NiCoIn₂Sb₂ (R3m) by MACE-MPA-0 (machine-learned potential) (remark: without LO-TO splitting) → highest optical phonon frequency at Γ 172 cm^-1
Sc2SbSe (P-6m2) by DFT-PBEsol (remark: without LO-TO splitting) → highest optical phonon frequency at Γ 270 cm^-1
Pd₃Te₄ (R3̄m) by PET-OMAD-S (machine-learned potential) (remark: without LO-TO splitting) → highest optical phonon frequency at Γ 212 cm^-1
Ti4AlSb (C2/m) by MACE-MPA-0 (machine-learned potential) (remark: without LO-TO splitting) → highest optical phonon frequency at Γ 246 cm^-1
Al₂Ni₂Co (R3̄m) by EAM (force field) (remark: without LO-TO splitting) → highest optical phonon frequency at Γ 361 cm^-1
AgCaF₄ (I4₁/a) by DFT-PBEsol (remark: without LO-TO splitting) → highest optical phonon frequency at Γ 436 cm^-1
Fe₃RuY₂ (P6₃/mmc) by DFT-r2SCAN (remark: doubtful; without LO-TO splitting) → highest optical phonon frequency at Γ 240 cm^-1
BaPt₂GeBi (P2₁/m) by DFT-PBEsol (remark: without LO-TO splitting) → highest optical phonon frequency at Γ 215 cm^-1
Zn₂Ti₃N (P4₁32) by DFT-PBEsol (remark: without LO-TO splitting) → highest optical phonon frequency at Γ 561 cm^-1
AlPdCaSi₂ (I4̄m2) by DFT-PBEsol (remark: without LO-TO splitting) → highest optical phonon frequency at Γ 453 cm^-1
ordered SnS₁.₂Se₀.₈ (C2/m) by rVV10 (remark: without LO-TO splitting) → highest optical phonon frequency at Γ 291 cm^-1
BeHgS2 (R3m) by MACE-MPA-0 (machine-learned potential) (remark: without LO-TO splitting) → highest optical phonon frequency at Γ 558 cm^-1
PtV₃N (C2/m) by PET-OMat-S (machine-learned potential) (remark: without LO-TO splitting) → highest optical phonon frequency at Γ 640 cm^-1
GdScO3 (P21/m) by DFT-r2SCAN (remark: without LO-TO splitting) → highest optical phonon frequency at Γ 624 cm^-1 [experimental value: GdScO3 (Pnma): highest zone-centre phonon = 669 cm⁻¹ (single crystal, polarized Raman scattering at room temperature)]
Pt7Cu4 (P-1) by DFT-PBEsol (remark: without LO-TO splitting) → highest optical phonon frequency at Γ 212 cm^-1
HgCd₄S₃Te₂ (Cm) by Stillinger-Weber (force field) (remark: without LO-TO splitting) → highest optical phonon frequency at Γ 364 cm^-1
InZnPtZr (F4̄3m) by SevenNet-l3i5 (machine-learned potential) (remark: without LO-TO splitting) → highest optical phonon frequency at Γ 139 cm^-1
HgCd₂S₂Te (I4̄m2) by DFT-PBEsol (remark: without LO-TO splitting) → highest optical phonon frequency at Γ 259 cm^-1
CoNi2InSb (P-6m2) by SevenNet-0 (machine-learned potential) (remark: without LO-TO splitting) → highest optical phonon frequency at Γ 221 cm^-1
Zn₄HgSTe₄ (Imm2) by Stillinger-Weber (force field) (remark: without LO-TO splitting) → highest optical phonon frequency at Γ 411 cm^-1
ScPdGa (P-62m) by PET-OMat-S (machine-learned potential) (remark: without LO-TO splitting) → highest optical phonon frequency at Γ 232 cm^-1
Zn₇Ag₅La (C2) by DFT-PBEsol (remark: without LO-TO splitting) → highest optical phonon frequency at Γ 240 cm^-1
La₂Mg₃Sr (P4/mmm) by DFT-PBEsol (remark: without LO-TO splitting) → highest optical phonon frequency at Γ 204 cm^-1
AlIrTa (P6̄2m) by PET-MAD-S 1.6 (machine-learned potential) (remark: without LO-TO splitting) → highest optical phonon frequency at Γ 339 cm^-1
lutetium tantalate (LuTaO₄) (C2/m) by DFT-PBEsol (remark: without LO-TO splitting) → highest optical phonon frequency at Γ 856 cm^-1
Sn₂Au₃Ge₂ (C2/m) by DFT-PBEsol (remark: doubtful: it relaxed to a cell whose proportions differ from the given one's by over 8%; without LO-TO splitting) → highest optical phonon frequency at Γ 210 cm^-1
AgInSeTe (Cc) by PET-MAD-S 1.6 (machine-learned potential) (remark: without LO-TO splitting) → highest optical phonon frequency at Γ 194 cm^-1
Co3CuAl4 (P2/m) by DFT-PBEsol (remark: without LO-TO splitting) → highest optical phonon frequency at Γ 408 cm^-1
GaFeRuHf (F4̄3m) by DFT-PBEsol (remark: without LO-TO splitting) → highest optical phonon frequency at Γ 214 cm^-1
Sn₂SrCs₂S₄ (C2/m) by DFT (LDA) (remark: without LO-TO splitting) → highest optical phonon frequency at Γ 295 cm^-1
RbLi2SbBr6 (R-3) by DFT-PBEsol (remark: without LO-TO splitting) → highest optical phonon frequency at Γ 269 cm^-1
MgCa₅ (P4/mmm) by DFT-PBEsol (remark: without LO-TO splitting) → highest optical phonon frequency at Γ 196 cm^-1